First-principles data

Ti6BP2 in P-62m by r2SCAN meta-GGA => average volume per atom 14.0 A^3/atom
PdNi$_{2}$PtLa$_{4}$ in Pmm2 by DFT (PBEsol) => average volume per atom 23.2 A^3/atom
Al$_{2}$Mo$_{3}$Ti$_{3}$ in R32 by SevenNet-0 (machine-learned potential) => average volume per atom 15.8 A^3/atom
Hg$_{4}$Cd$_{2}$ZnSTe$_{6}$ in Cm by PET-MAD-S 1.6 (machine-learned potential) => average volume per atom 32.8 A^3/atom
Al$_{3}$Ag$_{4}$ in Cm by EAM (force field) => average volume per atom 16.7 A^3/atom
Pd$_{3}$NiPt$_{4}$Ge$_{4}$ in I$\bar{4}$2m by r2SCAN meta-GGA => average volume per atom 15.1 A^3/atom
Sr$_{2}$BaTe$_{3}$ in C2/c by r²SCAN+D3(BJ)+SOC => average volume per atom 39.1 A^3/atom
Cu2NiIn in P4/nmm by HSE06 hybrid DFT => average volume per atom 13.7 A^3/atom
Ni$_{4}$CuTi in R3m by r2SCAN meta-GGA => average volume per atom 11.6 A^3/atom
HgZn$_{2}$O$_{3}$ in C2/m by DFT (PBEsol) => average volume per atom 11.9 A^3/atom
Ag4Cu in C2/c by MEAM (force field) => average volume per atom 15.8 A^3/atom
SnHg$_{2}$Rb$_{2}$I$_{4}$ in I4/mmm by r2SCAN meta-GGA => average volume per atom 40.8 A^3/atom
LaCu2P2 in Fmmm by MACE-MPA-0 (machine-learned potential) => average volume per atom 17.1 A^3/atom
Cd$_{4}$ZnS$_{5}$ in I$\bar{4}$ by HSE06 hybrid DFT => average volume per atom 24.3 A^3/atom
PtFe$_{5}$Pd in Cm by SevenNet-0 (machine-learned potential) => average volume per atom 12.8 A^3/atom
wolframite-type MgWO4 in P2/c by PET-OMat-S (machine-learned potential) => average volume per atom 11.5 A^3/atom [experiment: volume = 11.00 Å³/atom (diffraction)]
InGa5TeSe5 in Cm by r²SCAN+rVV10 => average volume per atom 26.5 A^3/atom
YAlO$_{3}$ in C2/m by HSE06 hybrid DFT => average volume per atom 12.4 A^3/atom [experiment: YAlO3 (P63/mmc): volume = 12.34 Å³/atom (diffraction)]
In$_{2}$Pt$_{3}$Sb in Cmcm by DFT (PBEsol) => average volume per atom 20.0 A^3/atom
Ag$_{3}$CuSi$_{2}$S$_{2}$Se$_{4}$ in P1 by PET-OMAD-S (machine-learned potential) => average volume per atom 21.6 A^3/atom
Mn$_{3}$Ba$_{2}$As$_{2}$O$_{2}$ in I4/mmm by MACE-MPA-0 (machine-learned potential) (remark: not the ground state; doubtful: it relaxed to a cell whose proportions differ from the given one's by over 8%) => average volume per atom 21.0 A^3/atom
Al$_{8}$AgCuAu$_{6}$La$_{4}$ in I$\bar{4}$2m by r2SCAN meta-GGA => average volume per atom 20.6 A^3/atom
Y$_{2}$CaAs$_{2}$ in P4/mbm by r2SCAN meta-GGA => average volume per atom 24.5 A^3/atom
Rb2PdP2 in Cmcm by r2SCAN meta-GGA => average volume per atom 29.0 A^3/atom